First-principles data

PBE predicts that hexagonal TaB2 has a compression modulus of 305 GPa. As measured, TaB2 (P6/mmm) has a bulk modulus of 336.3 GPa (AlB2-type hexagonal, powder, equation of state from high-pressure X-ray diffraction).